| Crystal | Symmetry | System | Theory | Remark | Result | experimental value |
|---|---|---|---|---|---|---|
| Bi2ZrCu2 | P-3m1, #164 | - | PET-OMAD-S (machine-learned potential) | - | lowest zone-center optical phonon frequency (negative if imaginary) 57.57 cm⁻¹ | - |
| Heusler Co2MnSi | Fm-3m, #225 | - | DFT-LDA | - | calculated VBM–CBM gap 0.00 eV | band gap 0 eV (full-Heusler, metallic, no gap) |
| CoNi3Ge2Si2 | Pm | -3% uniaxial strain along [010] | DFT (PBEsol) | - | DOS near E_F (about ±0.2 eV) 0.293 states/eV per atom; strain energy E_s 1.311 meV/atom; tension-positive uniaxial stress -1.126 GPa | - |
| trigonal tellurium | P3221, #154 | - | SevenNet-0+D3(BJ) (machine-learned potential) | doubtful: this method may have relaxed the cell to another structure than the given one | atomic volume 31.0 Å³/atom | volume 33.77 Å³/atom (diffraction) |
| Co13Ho4B4 | Cmmm, #65 | - | DFT (PBE) | - | atomic volume 13.3 Å³/atom | - |
| TaSbS8 | P422, #89 | - | PET-OMat-S (machine-learned potential) | without LO-TO splitting | highest phonon wavenumber at q = 0 (without LO–TO splitting) 410 cm⁻¹ | - |
| Mg2ZrTiS6 | R3 | - | PET-OMAD-S (machine-learned potential) | - | E_f -1.42 eV atom⁻¹ | - |
| rhombohedral KNbO3 | R3m | +0.8% biaxial strain in the (0001) plane | DFT (PBE) | - | cell length a 5.781 angstrom; c 7.035 angstrom; density 4.404 g/cm³; mean nearest-neighbour (NN) spacing 2.070 angstrom; minimum first-shell distance around O 1.891 angstrom; distance from oxygen to the furthest atom in its first coordination sphere 1.891 angstrom | unstrained KNbO3 (distorted perovskite, Amm2): density 4.62 g/cm³ |
| ZrHfGe4Si2O16 | C2/m, #12 | -1.5% biaxial strain in the (001) plane | DFT (PBEsol) | - | calculated VBM–CBM gap 1.81 eV | - |
| ordered Hf0.25Zr0.75Se2 | Pmmm, #47 | - | DFT (PBE) | doubtful | DOS near E_F (about ±0.4 eV) 0.392 states/eV per atom | - |
| Sn2HfBaO7 | Imma, #74 | - | PET-OMat-S (machine-learned potential) | - | atomic volume 13.8 Å³/atom | - |
| ZnCu2O4 | I41/amd, #141 | - | HSE06 hybrid DFT | - | calculated smallest valence-to-conduction band gap at the same k-point 2.353 eV | - |